Calculated properties

RbAuF4 (I4/mcm) by r2SCAN+rVV10 => bulk modulus 27 GPa
tetragonal C3N4 (#121) by DFT (PBE) => bulk modulus 371 GPa [measured: bulk modulus = 383 GPa (single crystal, single-crystal XRD on decompression)]
tetragonal UPS (#129) by r2SCAN+rVV10 => bulk modulus 97 GPa
Na4ICl3 (P63/mmc) by DFT (PBE) => bulk modulus 16 GPa
Na3SbS3 (R3m) by DFT (PBE) => bulk modulus 17 GPa
orthorhombic HgRb2Se2 (#72) by r2SCAN+rVV10 => bulk modulus 22 GPa
orthorhombic Al2BaNF5 (#71) by r2SCAN meta-GGA => bulk modulus 103 GPa
beta-AlLuB4 by DFT (PBE) => bulk modulus 182 GPa
hexagonal ZrHf2B6 (#194) by r2SCAN meta-GGA => bulk modulus 252 GPa
SrIr2GeSi (P4/nmm), no spin by r2SCAN meta-GGA => bulk modulus 110 GPa
orthorhombic SnPtEu (#62) by r2SCAN meta-GGA => bulk modulus 88 GPa
MgCoGa5 (P4/mmm) by r2SCAN meta-GGA => bulk modulus 86 GPa